First-principles data

Li$_{3}$AsO$_{4}$ (lithium arsenate) (No. 31) by DFT-r2SCAN => hole effective mass m$_{h}$* harmonically averaged over directions 3.034 m_0
CdHgPCl (No. 25), +2.4% biaxial strain in the (010) plane, other dimensions held by PBE+D3(BJ) => calculated bandgap energy 1.05 eV
ScAuGe (No. 186), at 10 GPa by DFT-r2SCAN => volume change -7.333 %
PbSnSbF (Amm2) by rev-vdW-DF2 => mass density 7.291 g/cm³, average nearest-neighbor distance 2.870 angstrom, a-axis length 3.326 angstrom, lattice parameter b 4.068 angstrom, lattice parameter c 15.71 angstrom, mean bond length between the Sb site and its 5 nearest neighbours 3.166 angstrom
pyrochlore ytterbium titanate, +4.5% biaxial strain in the (001) plane, other dimensions held by HSEsol (remark: 4f levels left out) => calculated E$_{g}$ (direct) 3.799 eV
Sn2SbVO6 (Pmm2) by PET-OMat-S (machine-learned potential) => lowest zone-center optical phonon frequency (negative if imaginary) -41.81 cm⁻¹
cobalt pentlandite (Co$_{9}$S$_{8}$), +1.5% biaxial strain in the (001) plane by DFT-PBEsol => DOS within ~0.4 eV of E$_{F}$ 0.471 states/eV per atom
LiCoAl$_{2}$ (No. 225) by DFT-r2SCAN => DOS within ~0.2 eV of E$_{F}$ 0.532 states/eV per atom, mean carrier speed at the Fermi energy 5.363 10⁵ m/s, VRH shear modulus G 78.17 GPa, VRH Young's modulus 192.3 GPa, elastic constant C$_{11}$ 177.2 GPa, elastic constant C$_{12}$ 89.58 GPa
ordered Mg$_{0.25}$Zn$_{0.25}$Cd$_{0.5}$O (No. 36), -3.6% biaxial strain in the (010) plane by CHGNet 0.3.0 (machine-learned potential) => E$_{strained}$ − E$_{unstrained}$ 11.70 meV atom⁻¹, average in-plane stress (tensile positive) -3.393 GPa
Sr3SnZr2O9 (Cmmm), at 12 GPa by DFT-r2SCAN => conduction-band effective mass 0.83 m_0
zinc-blende InP (F-43m), -1% uniaxial strain along [110] by GFN1-xTB (tight binding) => average volume per atom 26.6 Å³/atom; vs experiment: unstrained InP (F-43m): volume 25.03 Å³/atom (diffraction)
CsSrBr3 (Pnma), +3% biaxial strain in the (001) plane, other dimensions held by DFT-PBE => calculated bandgap energy 4.31 eV
CdMnTe2 (Cm), -1.5% uniaxial strain along [010] by DFT-PBEsol => net magnetic moment μ 0.00 Bohr magnetons per atom
BaCd2CSe (P3m1), +2% biaxial strain in the (0001) plane, other dimensions held by PET-MAD-S 1.6+D3(BJ) (machine-learned potential) => E$_{strained}$ − E$_{unstrained}$ 7.186 meV atom⁻¹, average in-plane stress (tensile positive) 2.357 GPa
AuSn$_{8}$Sb (No. 21), +0.75% biaxial strain in the (010) plane by vdW-DF-cx => DOS within ~0.2 eV of E$_{F}$ 0.475 states/eV per atom
ordered In$_{0.25}$Ga$_{0.75}$N (No. 156) by PET-MAD-S 1.6 (machine-learned potential) => formation enthalpy -0.48 eV atom⁻¹
Zr$_{4}$WC$_{5}$ (No. 166), +2% biaxial strain in the (0001) plane by LDA (VWN) => DOS within ~0.2 eV of E$_{F}$ 0.249 states/eV per atom
TaNbTiN3 (P-6m2) by PET-OMat-S (machine-learned potential) => average volume per atom 10.4 Å³/atom
AuCu$_{9}$Ga$_{2}$ (No. 156) by DFT-PBE => calculated bandgap energy 0.00 eV
CdSeMoO$_{6}$, 2D form by DFT-PBEsol => CBM depth below vacuum 5.07 eV
cubic perovskite CaMoO$_{3}$ (No. 221), at 6 GPa by PET-OMAD-S (machine-learned potential) (remark: without LO-TO splitting) => ω$_{max}$(Γ) 736 cm⁻¹
IrInBi (No. 216) by PET-MAD-S 1.6 (machine-learned potential) => polycrystalline P-wave velocity 3.408 km s⁻¹, shear sound speed (polycrystalline) 1.630 km s⁻¹, θ$_{D}$ from the mean sound velocity 191.5 K
CaMgCo$_{2}$Al$_{8}$ (No. 65), +2% biaxial strain in the (001) plane, other dimensions held by DFT (LDA) => DOS within ~0.4 eV of E$_{F}$ 0.286 states/eV per atom, E$_{strained}$ − E$_{unstrained}$ 7.725 meV atom⁻¹, average in-plane stress (tensile positive) 3.486 GPa
ordered Al$_{0.75}$In$_{0.25}$ (No. 139) by DFT-PBEsol => average volume per atom 18.6 Å³/atom